HfGe2SiO8 (P2) by SevenNet-l3i5 (machine-learned potential) (remark: without LO-TO splitting) -> maximum zone-center phonon frequency (no LO-TO splitting) 792 cm⁻¹
Ag2S (Cmcm), -1.6% biaxial strain in the (001) plane by PET-MAD-S 1.6 (machine-learned potential) -> volume per atom 20 Å^3/atom; vs experimental value: unstrained Ag2S (P21/c): volume = 17.97 Å³/atom (diffraction)
ZrSnS4, two-dimensional (2D) nanosheet, +2.4% uniaxial strain in its plane, at right angles to a shortest lattice vector by DFT-r2SCAN -> electron affinity (EA) 6.3 eV
Mg3ZnSi4N8 (P1) by optB88-vdW -> reciprocal of the direction-averaged inverse hole effective mass 1.185 m_0
NiSO (R3m) by PBE+D3(BJ) -> volume per atom 13 Å^3/atom
Zr2Pd5Zn5 (Cm) by DFT-r2SCAN -> density of states N(E) averaged over approximately E_F ± 0.4 eV 0.474 states/eV per atom
ordered Zr0.8Hf0.2O2 (Immm) by DFT-PBEsol -> formation energy per atom -3.5 eV per atom
CrNiAs6P2 (P-31c) by DFT-PBE -> volume per atom 17 Å^3/atom
carbon dioxide (CO2) (P3_221) by MACE-MPA-0 (machine-learned potential) -> formation energy per atom -0.9 eV per atom
ζ′-Au5Sn by DFT-PBE -> formation energy per atom 0.0 eV per atom; vs experimental value: formation enthalpy = -34.8 kJ/mol (ζ′, hcp)
Cr4MoN5 (R-3m) by MACE-MPA-0 (machine-learned potential) -> C44 76.65 GPa, ν (Hill average) 0.360, polycrystalline longitudinal sound velocity 5.819 km/s, v_t (polycrystal) 2.723 km/s, Θ_D (elastic) 437.5 K
Na2Ti2Sb2O (I4/mmm), +1.2% biaxial strain in the (001) plane by DFT-PBEsol -> net magnetic moment μ 0.0 μ_B/atom
B6N5P (R32) by PBE0@PBE -> computed E_g^dir 3.463 eV
CuSbI4 (P2/m) by DFT (LDA) -> avg. NN distance at the I site (3 neighbors) 2.889 Å
manganese monosilicide (MnSi) (P6_3/mmc), started as wurtzite by DFT (LDA) -> density of states N(E) averaged over approximately E_F ± 0.2 eV 1.030 states/eV per atom, mean Fermi velocity ⟨v_F⟩ 2.361 10⁵ m/s, DOS spin polarization near E_F -0.39 %, maximum local spin moment 1.600 μB; vs experimental value: MnSi (cubic B20, P213): ordered moment = 0.4 μB (for Mn, helimagnetic ordered state)
RuNiCu2 (P4/mmm) by WC -> net magnetic moment μ 0.4 μ_B/atom
FeNi2Ge (P4/mmm), +2% biaxial strain in the (001) plane by DFT-PBEsol (remark: not the ground state) -> net magnetic moment μ 0.6 μ_B/atom
CsPt2Te3 (R-3m) by DFT-PBEsol -> electron effective mass 0.26 m_0
iron(III) antimonate (FeSbO4) (F222), +2.4% biaxial strain in the (100) plane by CHGNet 0.3.0 (machine-learned potential) -> volume per atom 13 Å^3/atom
RuVO4 (P-421m) by DFT-r2SCAN -> density of states N(E) averaged over approximately E_F ± 0.4 eV 0.433 states/eV per atom
YSc4AlN6 (Pm) by DFT-HSE06 -> computed E_g^dir 1.161 eV
FeCoMnNi (Pmmm), -2% uniaxial strain along [100] by revTPSS -> net magnetic moment μ 1.1 μ_B/atom; vs experimental value: unstrained FeCoMnNi (fcc, Fm-3m): saturation moment per atom = 0.19 μB (as-cast, not at 0 K)
NaLaSn2O6 (I-42m) by HSE06@PBE -> computed E_g^dir 3.243 eV
Sb2Te3, sheet, -0.5% biaxial strain in its plane by PBE+D3(BJ) -> ionization energy 4.8 eV